Compound; Symmetry; Case; measured; Theory; Remark; Result
Al2Ga2LuO12Sc3; R3, No. 146; -; -; r2SCAN; -; theoretical electronic band gap 5.34 eV
Ta2NbC3; I4/mmm; (001) surface, 20.2 Å film; -; PBE; -; D(E) averaged from about 0.2 eV below to about 0.2 eV above EF 0.311 states/eV per atom
Al2AsGa3P4; Imm2, No. 44; neutral gallium vacancy (VGa) (next to 1 As and 3 P), 30-atom cell; -; LDA; -; "theoretical widest DOS gap near the Fermi level EF 0.983 eV; theoretical occupied-unoccupied gap 0.000 eV"
AgAu; P4/mmm, No. 123; -; -; PBE; -; "D(E) averaged from about 0.4 eV below to about 0.4 eV above EF 0.277 states/eV per atom; Voigt–Reuss–Hill shear modulus 27.54 GPa; VRH-averaged elastic modulus E 76.54 GPa; alloy formation energy referenced to the Fm-3m phases of silver and gold -61.63 meV/atom; Hill-averaged Poisson ratio 0.390; vL (polycrystal) 3.272 km/s"
GeSi7; P-43m, No. 215; -; -; GFN1-xTB (tight binding); -; average volume per atom 22.3 Å³ per atom
AsGa3PSb; Imm2, No. 44; (100)-oriented surface, 8.2 Å film; -; PBE; -; "nearest-neighbor distance averaged over all atoms 2.460 Å; slab thickness d between the centres of the outermost atoms 6.771 Å; closest atom–atom distance 2.359 Å"
wurtzite ZnTe; P63mc; (11-20) surface, 8.5 Å film; ZnTe (F-43m): surface energy = 0.56 J/m² ((110) face, fracture energy, fracture experiments); MACE-MPA-0 (machine-learned potential); -; surface formation energy 0.16 J m-2
CoFeMnNi5; P4/mmm, No. 123; neutral cobalt-on-nickel antisite (CoNi) (next to 4 Mn and 8 Ni), 32-atom cell, from the pure elements; -; PBEsol; -; E_f 0.29 eV
KCaCO3F; P-6m2; -; volume = 14.32 Å³/atom (293 K, diffraction); PBE; -; average volume per atom 14.8 Å³ per atom
C2NbTa3; P2/m, No. 10; boron substitutional on carbon (BC) (site 2 of 4), 25% B; -; r2SCAN; -; "unit-cell edge length a 5.420 Å; b 3.131 Å; lattice parameter c 9.968 Å; mean distance between the dopant and its 6 nearest neighbours 2.227 Å; change in cell volume per atom 1.395 %"
MoNbSe8W2; Pmm2, No. 25; neutral selenium vacancy (VSe) (site 1 of 4), 24-atom cell, from the pure elements; -; MACE-MPA-0 (machine-learned potential); doubtful: it includes the strain energy of another functional's geometry; E_f 2.40 eV
Ge4Si3Sn; P-43m, No. 215; -; -; PBEsol; -; bulk modulus 73 GPa